First-principles data

Compound; Space group; Case; measured; Functional; Average volume per atom [A^3/atom]
Sc3RuCoAl3Ga; P-6; -; -; r²SCAN; 16.6
Si2H4O2SSe; Pc; at 3 GPa; -; rVV10; 12.8
Ag5Li3; P4/mmm, #123; 6 GPa; -; PET-MAD-S 1.6 (machine-learned potential); 15.6
CuAu-type CuInS2; -; -1.6% (001) biaxial strain; unstrained CuInS2 (I-42d): volume 21.22 Å³/atom (diffraction); LDA; 19.9